Computed values

Calculations on Cu3Pt (space group Pm-3m) with r2SCAN-L yield an a-axis length of 3.711 angstrom. Measurements on Cu3Pt (Pm-3m) find a = 3.682 Å (ordered Cu3Au type). With SCAN, we obtain for half-Heusler ZnLiP an a-axis length of 5.685 angstrom. Experimentally, ZnLiP (F-43m) has a = 5.779 Å (MgAgAs type). With r2SCAN+D4, we obtain for fcc Ca (space group Fm-3m) an a-axis length of 5.547 angstrom. As measured, it has a = 5.582 Å (fcc). Calculations on L12 Au3Pd with MS2 yield an a-axis length of 4.022 angstrom. Calculations on natalyite (VNaSi2O6) with vdW-DF2 yield an a-axis length of 9.864 angstrom, a b-axis length of 8.860 angstrom, a c-axis lattice parameter of 5.404 angstrom and an angle β between lattice vectors a and c of 106.81 °. In experiments on VNaSi2O6 (C2/c), a = 9.634, b = 8.741, c = 5.296 Å (on the paper's own axes). With PBE0, we obtain for HoB2 (space group P6/mmm) an a-axis length of 3.274 angstrom and a c-axis lattice parameter of 3.814 angstrom. Experiment gives it a = 3.281 Å (AlB2 type). With optB86b-vdW, we obtain for C15 Ni2Sc an a-axis length of 6.854 angstrom. In experiments on it, a = 6.926 Å (C15 Cu2Mg type). With r²SCAN, we obtain for HfGeO4 (space group I41/a) an a-axis length of 4.854 angstrom and a c-axis lattice parameter of 10.520 angstrom. As measured, HfGeO4 (I41/a) has a = 4.85, c = 10.5 Å (scheelite). Calculations on In2Li2GeSe6 (space group Cc) with BLYP yield an a-axis length of 13.332 angstrom, a b-axis length of 7.812 angstrom, a c-axis lattice parameter of 13.242 angstrom and an angle β between lattice vectors a and c of 109.70 °. In the lab, it shows a = 12.723, b = 7.453, c = 12.67 Å (single crystal, 296 K, single-crystal diffraction, on the paper's own axes). Calculations on Heusler SnMnNi2 (space group Fm-3m) with r2SCAN+D4 yield an a-axis length of 6.002 angstrom. In experiments on SnMnNi2 (Fm-3m), a = 6.05 Å (L2_1 Heusler). Calculations on rhombohedral S with optB86b-vdW yield an a-axis length of 10.639 angstrom and a c-axis lattice parameter of 4.180 angstrom. Experimentally, it has a = 10.818, c = 4.28 Å (rhombohedral S6, hexagonal axes). With vdW-DF3-opt2, we obtain for HgF (space group I4/mmm) an a-axis length of 3.699 angstrom and a c-axis lattice parameter of 10.971 angstrom. In experiments on HgF (I4/mmm), a = 3.673, c = 10.884 Å. With B3LYP, we obtain for Fe5Eu3O12 (space group Ia-3d) an a-axis length of 12.593 angstrom. Experiment gives it a = 12.498 Å (garnet). Calculations on Al14Ca12O33 (space group I-4) with GGA-PBEsol yield an a-axis length of 11.994 angstrom and a c-axis lattice parameter of 11.893 angstrom. Calculations on alpha-Nb2C (space group Pnma) with BEEF-vdW yield an a-axis length of 10.971 angstrom, a b-axis length of 3.099 angstrom and a c-axis lattice parameter of 4.990 angstrom. With SCAN, we obtain for zinc-blende GaN (space group F-43m) an a-axis length of 4.498 angstrom. Experimentally, it has a = 4.52 Å (cubic, 300 K). Calculations on Al2Fe3Si4 (space group Cmcm) with BLYP yield an a-axis length of 3.680 angstrom, a b-axis length of 12.400 angstrom and a c-axis lattice parameter of 10.261 angstrom. Experiment gives Al2Fe3Si4 (Cmcm) a = 3.669, b = 12.385, c = 10.147 Å (293 K, diffraction, on the paper's own axes). With revPBE, we obtain for AuLa (space group Pnma) an a-axis length of 7.701 angstrom, a b-axis length of 4.942 angstrom and a c-axis lattice parameter of 6.008 angstrom. In experiments on it, a = 7.605 Å (single crystal, 295 K, single-crystal X-ray diffraction, on the paper's own axes). With BEEF-vdW, we obtain for rock-salt SrO (space group Fm-3m) an a-axis length of 5.222 angstrom. When SrO (Fm-3m) is measured, a = 5.15 Å (rock salt). With B3LYP, we obtain for cubic TiBaO3 an a-axis length of 4.018 angstrom. As measured, it has a = 3.98 Å (perovskite (E2_1), indexed as cubic perovskite type). Calculations on tetragonal MgH2 with HSEsol yield an a-axis length of 4.460 angstrom and a c-axis lattice parameter of 2.993 angstrom. Experimentally, MgH2 (P42/mnm) has a = 4.52, c = 3.025 Å (β, rutile type). Calculations on zircon VTbO4 with LDA yield an a-axis length of 7.067 angstrom and a c-axis lattice parameter of 6.195 angstrom. In experiments on VTbO4 (I41/amd), a = 7.166, c = 6.317 Å (zircon, powder x-ray diffraction). With r2SCAN+D3, we obtain for delta-Ni2Si an a-axis length of 4.891 angstrom, a b-axis length of 3.684 angstrom and a c-axis lattice parameter of 6.976 angstrom. When it is measured, a = 5.009 Å (powder, X-ray diffraction, on the paper's own axes). With r²SCAN, we obtain for Cd2SrSb2 (space group P-3m1) an a-axis length of 4.749 angstrom and a c-axis lattice parameter of 7.880 angstrom. When it is measured, a = 4.709, c = 7.822 Å (diffraction). With vdW-DF3-opt2, we obtain for SmNaP2S6 (space group P21/c) an a-axis length of 11.526 angstrom, a b-axis length of 7.294 angstrom, a c-axis lattice parameter of 11.007 angstrom and an angle β between lattice vectors a and c of 111.66 °. With PBE0, we obtain for tetradymite-type Sb2Te2Se an a-axis length of 4.192 angstrom and a c-axis lattice parameter of 31.749 angstrom. Experiment gives it a = 4.188, c = 29.937 Å (302 K, diffraction). Calculations on Bi7O5F11 (space group C2) with r2SCAN+D3 yield an a-axis length of 13.485 angstrom, a b-axis length of 5.493 angstrom, a c-axis lattice parameter of 9.146 angstrom and an angle β between lattice vectors a and c of 95.68 °. Experiment gives it a = 13.524, b = 5.529, c = 9.189 Å (293 K, powder X-ray diffraction, on the paper's own axes). Calculations on La10OSe14 (space group I41/acd) with HSE yield an a-axis length of 15.946 angstrom and a c-axis lattice parameter of 21.081 angstrom. In the lab, it shows a = 15.888, c = 21.014 Å (153 K, diffraction). Calculations on AlTa2C MAX phase with SCAN yield an a-axis length of 3.062 angstrom and a c-axis lattice parameter of 13.857 angstrom. Experimentally, AlTa2C (P63/mmc) has a = 3.079, c = 13.854 Å (polycrystal, experiment). Calculations on B11 AgTi (space group P4/nmm) with r²SCAN yield an a-axis length of 2.901 angstrom and a c-axis lattice parameter of 8.172 angstrom. As measured, AgTi (P4/nmm) has a = 2.903 Å. With GGA-PBEsol, we obtain for barringerite (Fe2P) an a-axis length of 5.653 angstrom and a c-axis lattice parameter of 3.426 angstrom. Measurements on it find a = 5.85, c = 3.45 Å (C22). Calculations on MnI2 (space group P-3m1) with rev-vdW-DF2 yield an a-axis length of 4.100 angstrom and a c-axis lattice parameter of 6.762 angstrom. Experiment gives MnI2 (P-3m1) a = 4.146, c = 6.829 Å (CdI2 type, 298 K).